- L10 NiPt (space group No. 123): HSE density of states N(E) averaged over approximately EF ± 0.4 eV 0.343 states/eV per atom, spin polarization near the Fermi level -36.92 %, largest local magnetic moment (spin contribution) 1.328 μ_B [measured: Ni0.5Pt0.5 (alloy, Fm-3m): ordered moment 0.28 μB (for Ni, magnetic diffuse neutron scattering)]
- V3Fe (space group No. 223): WC density of states N(E) averaged over approximately EF ± 0.4 eV 0.868 states/eV per atom
- EuAg5 (space group No. 191): mBEEF density of states N(E) averaged over approximately EF ± 0.4 eV 0.971 states/eV per atom, spin polarization near the Fermi level 69.40 %, largest local magnetic moment (spin contribution) 6.771 μ_B
- In2AlAs3 (space group No. 164), O_i^{0}, supercell size: 24 atoms: mBEEF density of states N(E) averaged over approximately EF ± 0.4 eV 0.348 states/eV per atom
- Pt5S5Se4Te (space group P3m1), neutral Pt vacancy (site 5 of 5), 45-atom cell: GFN1-xTB (tight binding) density of states N(E) averaged over approximately EF ± 0.4 eV 0.357 states/eV per atom
- CoPdGe2Si2 (space group No. 160), Sn_Si (4-fold site), 1 of 8 replaced: r²SCAN density of states N(E) averaged over approximately EF ± 0.4 eV 0.290 states/eV per atom
- Sc3ZrCo8 (space group R3m), Cd substituting for Sc (next to 12 Co, 1 Sc and 3 Zr), 1 in 9: GGA-PBEsol density of states N(E) averaged over approximately EF ± 0.4 eV 1.220 states/eV per atom, spin polarization near the Fermi level -37.31 %, net spin magnetic moment per cell 18.06 μ_B, largest local magnetic moment (spin contribution) 0.959 μ_B
- Ba2Au3SnSb4 (space group No. 21), Ca_Ba, 1 of 6 replaced: SOGGA11 density of states N(E) averaged over approximately EF ± 0.4 eV 0.324 states/eV per atom
- Pd6Ag5Sn (space group P2/m): r2SCAN+D3(BJ) density of states N(E) averaged over approximately EF ± 0.4 eV 0.259 states/eV per atom
- Ta5Mo (space group No. 65): AM05 density of states N(E) averaged over approximately EF ± 0.4 eV 1.161 states/eV per atom
- WRu3Si2 (space group No. 123): rev-vdW-DF2 density of states N(E) averaged over approximately EF ± 0.4 eV 0.456 states/eV per atom
- Ta2Co5NiAl4 (space group No. 139): LDA density of states N(E) averaged over approximately EF ± 0.4 eV 0.602 states/eV per atom